Calculated properties

Bi$_2$TiO$_5$ [Cmc2$_1$], P substitutional on O (1-fold site), 1 out of 20
functional: HSE
calculated width of the largest electronic gap close to E$_F$: 1.505 eV
calculated energy gap between occupied and unoccupied states: 1.505 eV
net μ$_{spin}$ per cell: 1 μ_B
maximum local spin moment: 0.472 μ_B

Cs$_2$SrMnBr$_6$ [P$\bar{3}$m1], neutral Li interstitial, periodic cell with 30 atoms
functional: GGA-PBEsol
calculated width of the largest electronic gap close to E$_F$: 1.780 eV
calculated energy gap between occupied and unoccupied states: 0.000 eV

NiB4O7 [Cmcm], Al substituting for B (site 2 of 2), 1 in 16
functional: DD-r2SCANH
remark: doubtful
calculated width of the largest electronic gap close to E$_F$: 6.604 eV

In$_3$Ga$_5$N$_8$ [Cm]
functional: DFT-LDA
calculated width of the largest electronic gap close to E$_F$: 0.837 eV
calculated energy gap between occupied and unoccupied states: 0.837 eV

Ag$_2$CdSiS$_3$Te [Cm], Br substitutional on Te, 1 out of 4
functional: HSE
calculated width of the largest electronic gap close to E$_F$: 1.243 eV
calculated energy gap between occupied and unoccupied states: 0.000 eV

CaAlAsO [P6$_3$mc]
functional: B1WC
calculated width of the largest electronic gap close to E$_F$: 2.951 eV
calculated energy gap between occupied and unoccupied states: 2.951 eV

Sc$_4$InAlN$_6$ [P2/m]
functional: RS-DDH
calculated width of the largest electronic gap close to E$_F$: 1.791 eV
calculated energy gap between occupied and unoccupied states: 1.791 eV

AgAlS$_2$ (silver thioaluminate) [P3m1], Ga substitutional on Ag, 1 out of 9
functional: DD-r2SCANH
calculated width of the largest electronic gap close to E$_F$: 2.512 eV
calculated energy gap between occupied and unoccupied states: 2.512 eV
measured: undoped AgAlS2 (chalcopyrite, I-42d): band gap 3.13 eV

SrHOI [C2/m], neutral H monovacancy, periodic cell with 32 atoms
functional: GGA-PBEsol
calculated width of the largest electronic gap close to E$_F$: 2.858 eV
calculated energy gap between occupied and unoccupied states: 0.934 eV

SrBiO2Br [P21/m], Sb substituting for Bi, 1 in 6
functional: PBEsol+U
calculated width of the largest electronic gap close to E$_F$: 3.269 eV
calculated energy gap between occupied and unoccupied states: 3.269 eV

wurtzite zinc telluride, Si substitutional on Te, 1 out of 18
functional: optB86b-vdW
calculated width of the largest electronic gap close to E$_F$: 1.069 eV
calculated energy gap between occupied and unoccupied states: 0.000 eV
measured: ZnTe (P63mc): band gap 2.3 eV (nanostructure, micro-photoluminescence of single nanowires at room temperature)

Sb$_4$S$_3$Te$_3$ [P1], Sn substitutional on Sb (next to 2 S), 1 out of 12
functional: TASK
calculated width of the largest electronic gap close to E$_F$: 1.121 eV
calculated energy gap between occupied and unoccupied states: 0.000 eV

chalcopyrite magnesium silicon arsenide [I$\bar{4}$2d], Cl substitutional on As, 12.5% Cl substitution
functional: HSE
calculated width of the largest electronic gap close to E$_F$: 0.872 eV
calculated energy gap between occupied and unoccupied states: 0.872 eV
measured: undoped MgSiAs2 (I-42d): band gap 1.83 eV

ThSe$_2$Cl$_2$ [C2/m], O substitutional on Cl, 1 out of 12
functional: rVV10
calculated width of the largest electronic gap close to E$_F$: 0.418 eV
calculated energy gap between occupied and unoccupied states: 0.000 eV

Ca$_4$Ta$_4$SO$_{13}$ [Pmm2], middle one of the dopant pairs
functional: HSE
calculated width of the largest electronic gap close to E$_F$: 2.508 eV
calculated energy gap between occupied and unoccupied states: 2.508 eV
E$_{int}$ of the pair (< 0 for attraction): -2.258 eV

Mg$_3$Zn$_3$S$_4$Se$_2$ [Cm], neutral Mg-on-Se antisite (next to 1 Mg and 3 Zn), periodic cell with 36 atoms
functional: DFT-LDA
calculated width of the largest electronic gap close to E$_F$: 0.986 eV
calculated energy gap between occupied and unoccupied states: 0.986 eV